DFT results

HfSn3O8 (space group Cmmm), at 4.5 GPa; r²SCAN; electron effective mass 0.24 m0
Co2EuSi2 (space group I4/mmm), (001) in-plane biaxial strain of -2%; GGA-PBE; length of lattice vector a 3.836 Å; unit-cell parameter c 10.24 Å; theoretical density 7.183 g/cm^3; mean NN distance 2.415 Å; minimum distance from Si to its nearest neighbors 2.259 Å; distance from silicon to the furthest atom in its first coordination sphere 2.259 Å [experimental value: unstrained Co2EuSi2 (I4/mmm): a = 3.913, c = 9.825 Å (30 K, synchrotron powder diffraction)]
NbBiSr2O6 (space group P4/mmm); GGA-PBEsol; D(E) averaged from about 0.2 eV below to about 0.2 eV above E_F 0.123 states/eV per atom
Nb5CN4 (space group R-3m), at 10 GPa; GGA-PBEsol; atomic volume 10.3 A^3/atom
BN (space group Fmm2), (010) in-plane biaxial strain of -1.2%; LDA; strain energy 9.249 meV atom⁻¹; ⟨σ_∥⟩ (tension positive) -14.91 GPa
Cd3SSe2 (space group Cm), -1.5% [001] uniaxial strain, lateral dimensions fixed; MACE-MPA-0 (machine-learned potential); strain energy 1.532 meV atom⁻¹; uniaxial tensile stress (negative in compression) -1.142 GPa
LuLaTa2O8 (space group P2); GGA-PBE; theoretical density 8.360 g/cm^3; mean NN distance 2.002 Å; length of lattice vector a 5.215 Å; b-axis length 5.708 Å; unit-cell parameter c 5.393 Å; cell angle beta (conventional cell) 95.97 °
ReFe2Si (space group Fm-3m); r²SCAN (remark: doubtful: it includes the strain energy of another functional's geometry); formation energy 0.11 eV atom⁻¹
SnCuPF (space group P4/mmm), +1.5% shear strain between [001] and [100]; GGA-PBEsol; D(E) averaged from about 0.2 eV below to about 0.2 eV above E_F 0.140 states/eV per atom; strain energy 0.231 meV atom⁻¹; σ_shear 0.302 GPa
Rb2Mg2SbBi (space group P4mm), -2% uniaxial strain along [001]; GW (G₀W₀@PBE); calculated smallest direct gap 1.118 eV
AlGaN2 (space group P3m1); GW (G₀W₀@PBEsol); calculated energy gap 4.32 eV
TaNF (space group Cmmm); GGA-PBEsol; D(E) averaged from about 0.2 eV below to about 0.2 eV above E_F 0.431 states/eV per atom
ZnCd2Te3 (space group Cm), under uniaxial strain of +0.5% in the [001] direction; PET-MAD-S 1.6 (machine-learned potential); atomic volume 32.9 A^3/atom
Ta2LiCsO6 (space group Fm-3m); GGA-PBE; electron effective mass 0.41 m0
ScTiBi2O6 (space group Amm2); MACE-MPA-0 (machine-learned potential) (remark: doubtful: it relaxed to a cell whose proportions differ from the given one's by over 8%); atomic volume 14.8 A^3/atom
AlIn4P5 (space group Cm), -2.25% [010] uniaxial strain, lateral dimensions fixed; PBEsol+D3(BJ); electron effective mass 0.10 m0
Au2LiSb2 (space group I4/mmm); GGA-PBE; theoretical density 8.328 g/cm^3; mean NN distance 2.952 Å; length of lattice vector a 4.625 Å; unit-cell parameter c 12.01 Å; mean radius of the first coordination shell around the antimony site 2.799 Å
WTiNa2O6 (space group R3); HSE03; calculated energy gap 3.29 eV
BiFeZr2Te2 (space group P-4m2); GGA-PBEsol; atomic volume 22.2 A^3/atom
ReWSSe3 (space group P3m1); PBE+D3(BJ); D(E) averaged from about 0.2 eV below to about 0.2 eV above E_F 0.579 states/eV per atom; spin polarization around the Fermi energy 12.04 %; largest single-site spin moment (m_max) 0.274 Bohr magnetons
Rb3NbSe4 (space group I-42m); GGA-PBE; electron effective mass 1.13 m0
Ag5FBr4 (space group I4/mmm); GFN1-xTB (tight binding); atomic volume 24.6 A^3/atom
MgCd2ZnSe4 (space group R3m); GGA-PBEsol (remark: without LO-TO splitting); ω_max(Γ) 301 1/cm
AlGaNSb (space group Pmm2); r²SCAN; length of lattice vector a 3.197 Å; b-axis length 4.012 Å; unit-cell parameter c 5.740 Å; theoretical density 5.243 g/cm^3; mean NN distance 2.135 Å
Sn5O6 (space group P21/c); MACE-MPA-0+D3(BJ) (machine-learned potential); atomic volume 17.7 A^3/atom
MgCdHgSe3 (space group P3m1), -0.8% biaxial strain in the (11-20) plane; PBEsol+D3(BJ); hole conductivity effective mass (directional harmonic mean) 0.144 m0
Mn2STe (space group R-3m); PET-OMat-S (machine-learned potential); atomic volume 19.1 A^3/atom
ZrN (space group P63/mmc), +1% [0001] uniaxial strain, lateral dimensions fixed; SevenNet-l3i5 (machine-learned potential) (remark: without LO-TO splitting); ω_max(Γ) 720 1/cm
TaLuO4 (space group P-4m2); GGA-PBE; lowest optical-branch frequency at the BZ center (negative for an imaginary mode) -159.1 1/cm; mean electronic dielectric constant ε_∞ 5.721 [experimental value: TaLuO4 (M'-type fergusonite, P2/a, P2/c): electronic permittivity = 4.18 (ceramic, 300 K, infrared reflectivity fit)]
SnSi5Ge6 (space group C2); PET-OMAD-S (machine-learned potential) (remark: without LO-TO splitting); ω_max(Γ) 393 1/cm
Co3Li2F8 (space group R-3m); LDA (remark: doubtful: it includes the strain energy of another functional's geometry); formation energy -2.08 eV atom⁻¹
L12 FeNi3; r²SCAN; atomic volume 10.8 A^3/atom [experimental value: volume = 11.14 Å³/atom (diffraction)]